Calculated properties

We ran PET-MAD-S 1.6+D3(BJ) (machine-learned potential) on cubic HfAu3NaTe4 (P-43m) (+2.4% biaxial strain in the (001) plane) and found that its energy relative to the unstrained cell is 5.466 meV/atom and its mean in-plane stress, positive in tension is 1.161 GPa.
When monoclinic Zn3Ag7 (C2/m) (-3% biaxial strain in the (001) plane) is calculated with PBEsol, the density of states within about 0.2 eV of the Fermi level is 0.245 states/eV per atom, the energy relative to the unstrained cell is 11.30 meV/atom and the mean in-plane stress, positive in tension is -3.635 GPa.
When tetragonal LaSb (P4/mmm) is calculated with rSCAN (remark: doubtful: it includes the strain energy of another functional's geometry), the energy relative to the Pm-3m structure is -18.23 meV/atom.
When HfSn2ZrS8 (C2/m) is calculated with HSE12s, the calculated smallest direct gap is 1.267 eV.
We ran HISS on cubic FeMnTi2 (Pm-3m) and found that its net moment is 0.17 μB/atom.
When tetragonal LaCsSi2O6 (P4/mmm) is calculated with HSEsol, the calculated band gap is 2.97 eV.
When PtPdGeSi (P4mm) is calculated with MACE-MPA-0 (machine-learned potential), the shear modulus (Hill average) is 52.05 GPa, the Young's modulus (Hill average) is 139.6 GPa, the elastic constant C11 is 174.5 GPa, the elastic constant C12 is 128.1 GPa, the elastic constant C13 is 104.7 GPa and the elastic constant C33 is 318.7 GPa.
When rhombohedral Pb4GeSe3Te2 (R-3m) is calculated with mBEEF (remark: doubtful: it includes the strain energy of another functional's geometry), the energy of formation is -0.36 eV/atom.
We ran PBEsol on trigonal Ga4NPAs2 (P3m1) and found that its calculated band gap is 0.00 eV.
When triclinic SnCaSrGeSe4 (P-1) is calculated with r2SCAN (remark: doubtful), the hole mass (harmonic mean over directions) is 0.603 m_e.
When tetragonal La5As4Bi (I4/mmm) is calculated with SCAN+rVV10, the volume is 30.7 Å³/atom.
We ran PBEsol on trigonal Hg3SnSTe3 (P3m1) and found that its density is 7.148 g/cm³, its mean distance to the nearest neighbour is 2.761 Å, its lattice constant a is 4.682 Å, its lattice constant c is 13.89 Å and its mean distance from the Hg site to its 4 nearest neighbours is 2.820 Å.
We ran BEEF-vdW on GeHfS2Te2 (P-3m1) and found that its density of states within about 0.2 eV of the Fermi level is 0.304 states/eV per atom.
When SeO2 (P212121) (+2.4% shear strain between [100] and [001]) is calculated with CHGNet 0.3.0+D3(BJ) (machine-learned potential), the energy relative to the unstrained cell is 0.356 meV/atom and the shear stress is 0.324 GPa.
When tetragonal Bi2Ag2O2SSe (P4mm) is calculated with SevenNet-l3i5+D3(BJ) (machine-learned potential), the bulk modulus is 91 GPa.
We ran AM05 on cubic Co3Ru5 (Im-3m) (remark: doubtful) and found that its net moment is 0.39 μB/atom.
When triclinic C27H20OS2 (P-1) is calculated with HSE06+D3, the volume is 10.5 Å³/atom.
We ran PBEsol on orthorhombic CoW5 (Cmmm) (-0.75% uniaxial strain along [100]) and found that its lattice constant a is 4.318 Å, its lattice constant b is 13.03 Å, its lattice constant c is 3.174 Å, its density is 18.19 g/cm³, its mean distance to the nearest neighbour is 2.658 Å and its shortest distance from Co to its first shell of neighbours is 2.663 Å.
We ran PBEsol+D3 on trigonal GaIn3Ba2O8 (P3) (remark: doubtful: it includes the strain energy of another functional's geometry) and found that its energy of formation is -1.89 eV/atom.
When hexagonal PtCo6Rh (P-6m2) is calculated with PBEsol, the density of states within about 0.2 eV of the Fermi level is 0.783 states/eV per atom, the spin polarisation near the Fermi level is -43.79 % and the largest spin moment on one atom is 1.798 μB.
We ran PBEsol on YC2 (C2/c) and found that its density of states within about 0.2 eV of the Fermi level is 0.250 states/eV per atom, its shear modulus (Hill average) is 48.21 GPa, its Young's modulus (Hill average) is 125.8 GPa, its Poisson's ratio (Hill average) is 0.304, its longitudinal speed of sound in a polycrystal is 6.102 km/s and its transverse speed of sound in a polycrystal is 3.235 km/s.
We ran r2SCAN on wolframite-type InVO4 (P2/c) (-1% biaxial strain in the (100) plane) and found that its longest distance from In to its first shell of neighbours is 2.291 Å and its strain normal to the (100) plane is 0.951 %.
We ran r2SCAN on orthorhombic Al7Cu4Rh (Cmm2) (at 16 GPa) and found that its volume is 12.7 Å³/atom.
When tetragonal NbS (P4/nmm) is calculated with SevenNet-0 (machine-learned potential), the volume is 16.4 Å³/atom. In the lab, NbS (P-6m2) shows a volume of 15.55 Å³/atom (diffraction).